First-principles data

cubic SrVO3 (space group Pm-3m) | r2SCAN | calculated band gap: 0.0 eV
cubic lutetium dihydride, (331)-oriented surface | PBE | work function: 2.2 eV
CsLi2F3 (space group Cmc21) | r2SCAN | formation energy: -3.0 eV/atom
V₄Rh₃AlO₁₆ (space group C2/m), Si on the vanadium site (Si_V) | the study of a defect (r2SCAN, against HSE06's band edges) | peak energy of the acceptor's emission: 1.36 eV | defect's classical barrier to capture: 3.44 eV
rubidium aluminum molybdate (space group P-3m1) | PBE0 | magnetic moment: 0.0 μB/atom
3R-CuLaO₂ | r2SCAN+rVV10 | volume: 18 Å³/atom [measured: volume = 18.10 Å³/atom (diffraction)]
Sn₂Nb (space group Fddd), (011)-oriented surface | r2SCAN+rVV10 | work function: 4.2 eV
Os(0001) surface at a temperature of 160 °C and a pressure of 10000 Pa | PBE | lowest exchange energy with the second layer: 0.00 eV | barrier of OH + H: 0.79 eV